Simulation summary

When dilithium peroxide (LiO) in P42/mmc is calculated with HSE06+D3(BJ), the calculated band-gap energy is 0.0 eV. Experimentally, LiO (P63/mmc) has an optical gap of 3.0 eV (powder, 295 K, UV/Vis diffuse reflectance).